Crystal, Space group, Case, Functional, Remark, Result, experiment
HfTi2SiO8, Pmmm, at 7.5 GPa, mBJ, -, hole effective mass mh* harmonically averaged over directions 2.488 m_0, -
Cd2SeS, F-43m, -, SevenNet-0 (machine-learned potential), -, energy relative to the ordered P4̄m2 structure 2.584 meV per atom, -
ZrTiSi₄, F222, under biaxial strain of -1.6% in the (010) plane, PET-OMat-S (machine-learned potential), -, cell volume per atom 15 Å^3/atom, -
Cs2LaTa2O8, P4/mmm, -, MACE-MPA-0 (machine-learned potential), without LO-TO splitting, ω_max(Γ) 843 cm⁻¹, -
Mn₄GaAlB₄, Cmmm, under biaxial strain of +2% in the (010) plane, PBEsol, -, calculated VBM–CBM gap 0.0 eV, -
GeP, -, "two-dimensional crystal, under an in-plane biaxial strain of +1.5%", LDA, -, elastic strain energy 4.347 meV per atom; avg. in-plane σ2D (tension > 0) 1.449 N/m, -
YSc₂InN₄, I4/mmm, -, PET-OMAD-S (machine-learned potential), -, energy relative to the ordered I4̄m2 structure 19.37 meV per atom, -
Li₂TiWO₆, R3, 3 GPa, PBEsol, -, lattice parameter a 5.034 angstrom; lattice parameter c 13.84 angstrom; crystallographic density Dx 5.601 g cm⁻³; average nearest-neighbor distance ⟨dNN⟩ 1.885 angstrom; shortest Li–neighbor distance in the first coordination shell 2.052 angstrom; largest Li–ligand distance in the first coordination shell 2.203 angstrom, -
NaBaTiBiO6, F-43m, -, PBE, -, isotropic shear modulus μ (Hill approximation) 74.47 GPa; VRH-averaged elastic modulus E 188.2 GPa; C11 257.0 GPa; C12 70.36 GPa; C44 64.02 GPa, -
Ba₂ZrHfO₆, P4/mmm, 10 GPa, LDA, -, cell volume per atom 13 Å^3/atom, -
Pb₃ZrO₅, I4/mcm, 1.5 GPa, PBEsol, -, cell volume per atom 16 Å^3/atom, -
NbAs, I4₁md, lattice fixed to that of NbP, r2SCAN, -, isotropic shear modulus μ (Hill approximation) 112.9 GPa; VRH-averaged elastic modulus E 295.1 GPa; C11 399.5 GPa; C12 226.2 GPa; C13 189.3 GPa; C33 313.8 GPa, -
AlNbO₄, P4̄m2, -, HSE06, -, calculated minimum direct energy gap 3.679 eV, -
HfVS₄, -, "two-dimensional crystal, under an in-plane biaxial strain of +2%", PBEsol, -, calculated VBM–CBM gap 0.0 eV, -
TiVO4, I-4m2, +3.6% uniaxial strain along [001], LDA, -, total magnetic moment per atom 0.2 Bohr magnetons per atom, -
BiF₅, I4/m, -, HSE06@PBE, -, calculated VBM–CBM gap 4.1 eV, -
GaInN₂, P4̄m2, 1.5 GPa, HSE06, -, calculated VBM–CBM gap 1.4 eV, "In0.5Ga0.5N (alloy, wurtzite, P63mc): band gap 1.75 eV (film, 295 K, optical absorption)"
W₄S₃Se₅, P3m1, under biaxial strain of +2% in the (0001) plane, LDA, -, CBM effective mass 0.48 m_0, -
Fe₂Co₃Ni₃, P4mm, -, EAM (force field), -, bulk modulus 160 GPa, -
Fe₅Cu₃, I4/mmm, -, LDA, doubtful: it includes the strain energy of another functional's geometry, E_f 0.2 eV per atom, -
Sc₂PI₃, P4/mmm, -, PBE, -, E_f -0.9 eV per atom, -
AlB₂N₃, P3m1, 4 GPa, rev-vdW-DF2, -, change in cell volume -9.601 %, -
K2WOF4, Cmcm, -, r2SCAN, -, E_f -2.5 eV per atom, -
MgZn2O3, P3m1, -, PBE, -, E_f -1.8 eV per atom, -